Calculated properties

| Crystal | Space group | Case | lab value | Method | Remark | Result |
|---|---|---|---|---|---|---|
| ZrTiPt$_{2}$Si$_{2}$ | P$\bar{4}$m2 | -1.6% (100) biaxial strain | - | B1WC | - | theoretical band gap 1.83 eV |
| PbS (lead monosulfide) | P2$_{1}$/m | under 6 GPa pressure | PbS (Fm-3m) at ambient pressure: volume = 26.06 Å³/atom (250 K, diffraction) | r²SCAN | - | volume 25.6 Å³ per atom |
| ScPdCu | Cmcm | - | - | r²SCAN+rVV10 | - | density of states within about 0.2 eV of the Fermi level 0.669 states/eV per atom |
| antiperovskite Mg$_{3}$NBi | - | - | - | HSE06 | - | theoretical band gap 1.27 eV |
| Zr$_{2}$TiFe$_{3}$ | R$\bar{3}$m | - | - | LDA | doubtful: the result may owe much to the strain of another method's geometry | largest spin moment on one atom 1.381 μB |
| Cd$_{3}$ZnS$_{3}$Te | Pm | - | - | PBEsol | doubtful | static dielectric constant 10.2 |
| TiRhAs | F$\bar{4}$3m | - | - | DD-r²SCANH | - | theoretical band gap 1.38 eV |
| Cd$_{3}$Zn$_{3}$S$_{4}$Se$_{2}$ | P3m1 | - | - | PBEsol | doubtful | static dielectric constant 9.8 |
| V$_{2}$NbMo | P4/mmm | - | - | PBEsol | - | bulk modulus 210 GPa |
| SrCaAuBi | F$\bar{4}$3m | - | - | MACE-MPA-0 (machine-learned potential) | - | volume 29.9 Å³ per atom |
| Ca$_{2}$FeWO$_{6}$ | Fm$\bar{3}$m | - | - | LAK | doubtful: the run may have ended in a false, metastable or unconverged electronic or spin state | density of states within about 0.2 eV of the Fermi level 0.565 states/eV per atom; spin polarisation near the Fermi level -33.01 %; largest spin moment on one atom 1.715 μB |
| TiNb$_{3}$Mo$_{2}$C$_{3}$ | P3m1 | - | - | PBEsol | - | formation energy -0.47 eV per atom |